NaTlAl2(CN2)4 [P21212]
functional: r2SCAN
formation energy per atom: -0.4 eV per atom

TaZn2N3 [Cmc21, #36]
functional: HSE06
formation energy per atom: -0.6 eV per atom

In5Ta5O4CN2F20 [P4mm, #99]
functional: HSE06
formation energy per atom: -2.6 eV per atom

InZnHgAgSeS3 [P2221, #17]
functional: r2SCAN
formation energy per atom: -0.6 eV per atom

Y2Sr6LiO9 [P-31m, #162]
functional: r2SCAN
formation energy per atom: -3.0 eV per atom

2H-CoCuO2
functional: r2SCAN
formation energy per atom: -1.1 eV per atom

M'-type yttrium tantalate
functional: PBE0
formation energy per atom: -3.4 eV per atom
experiment: formation enthalpy = -2067 kJ/mol (M' monoclinic, powder, 298 K, oxide melt solution calorimetry with literature oxide enthalpies)

Ag2Na [Fd-3m, #227]
functional: revTPSS
formation energy per atom: 0.0 eV per atom

GaInF6 [R-3, #148]
functional: r2SCAN
formation energy per atom: -2.9 eV per atom

BiInNa2 [Fm-3m, #225]
functional: r2SCAN+rVV10
formation energy per atom: -0.3 eV per atom

SrCeV2O8 [I-4], no spin
functional: r2SCAN+U
formation energy per atom: -3.0 eV per atom

TlPbCuSiO4 [P21/c]
functional: r2SCAN+U
formation energy per atom: -1.8 eV per atom

AlGa3Mn2O8 [R-3m, #166]
functional: r2SCAN+U
formation energy per atom: -2.4 eV per atom

CoAlB4 [Cmmm]
functional: r2SCAN
formation energy per atom: 0.0 eV per atom

Ta2SnO6 [P-31m, #162]
functional: r2SCAN+rVV10
formation energy per atom: -2.7 eV per atom

Mn2Np [Fd-3m, #227]
functional: r2SCAN
formation energy per atom: 0.0 eV per atom